W₄Mo₃ in C2/m, +0.75% [001] uniaxial strain by PBE -> DOS within ~0.2 eV of EF 0.533 states/eV per atom
Ca3AsPO8 in R3m, on the lattice of Ca3SbPO8 by LDA -> theoretical band-gap energy 3.77 eV
GeSi₅C₆ in P3m1 by r2SCAN -> me* 0.45 m0
AsAlO₃ in R3m by PW91 (remark: doubtful: it includes the strain energy of another functional's geometry) -> enthalpy of formation -1.95 eV/atom
ordered CdS₀.₅Se₀.₅ in P4/mmm, +1.6% [001] uniaxial strain by HSEsol -> theoretical band-gap energy 0.23 eV
Pb₆SSe₂Te₃ in C2, +0.8% isotropic strain within the (100) plane by PBE -> volume per atom 32.7 Å3/atom
rock salt KCl, under 2 GPa by HSE06 -> theoretical smallest direct gap 6.779 eV; vs experiment: KCl (Fm-3m) at ambient pressure: band gap 8.5 eV
rock-salt AgCl in Fm-3m by HSE06 -> theoretical band-gap energy 2.40 eV; vs experiment: band gap 3.2 eV (298 K)
ZrGeO₄ in I-4m2, under 6 GPa by r2SCAN+rVV10 -> volume per atom 12.1 Å3/atom; vs experiment: ZrGeO4 (I41/a) at ambient pressure: volume 10.41 Å³/atom (diffraction)
ordered Mg₀.₂₅Cd₀.₂₅Zn₀.₅O in P3m1, -0.5% isotropic strain within the (0001) plane by PBE -> me* 0.15 m0
CuAl₂ in Amm2, under 1.5 GPa by CHGNet 0.3.0 (machine-learned potential) -> volume per atom 16.2 Å3/atom; vs experiment: CuAl2 (I4/mcm) at ambient pressure: volume 14.96 Å³/atom (diffraction)
CdCuO₂ in P4/mmm by MACE-MPA-0 (machine-learned potential) -> lowest ω_opt(Γ) (< 0 if imaginary) -141.8 1/cm